We ran r2SCAN+rVV10 on BaMg₂Pb₂ [P4/nmm, tetragonal] and found that its density is 6.64 g/cm^3, its energy relative to competing phases is -43 meV/atom, its E_coh per atom is 2.92 eV per atom and its DOS at the Fermi level is 0.236 per eV per atom. Measurements on it find a density of 6.5 g/cm³ (CaBe2Ge2 type, measured density).

We ran r2SCAN+rVV10 on Li3PO2S2 [P21/c] and found that its V/N is 14 Å3/atom.

We ran r2SCAN+rVV10 on Ag₂MgI₄ [I-42m, tetragonal] (remark: without LO-TO splitting) and found that its top zone-centre optical mode is 259 cm^-1.

When LiTlO₂ [Pnma, orthorhombic] is calculated with r2SCAN, the heat of formation is -1.3 eV per atom.

When Ba2BiScO5 [I4mm] is calculated with DD-r2SCANH with spin-orbit coupling, the energy by which the lowest direct gap exceeds the band gap with the DD-r2SCANH functional is 0.43 eV.

When CsBaScBr₆ [P2₁, monoclinic] is calculated with DD-r2SCANH with spin-orbit coupling, the energy by which the lowest direct gap exceeds the band gap with the DD-r2SCANH functional is 0.00 eV.

We ran r2SCAN on HgSnS₃ [C222₁, orthorhombic] and found that its r2SCAN electronic dielectric constant is 6.31.

When B19 TiPt [Pmma] is calculated with r2SCAN, the V/N is 15 Å3/atom. Experiment gives TiPt (Pm-3m) a volume of 16.26 Å³/atom (diffraction).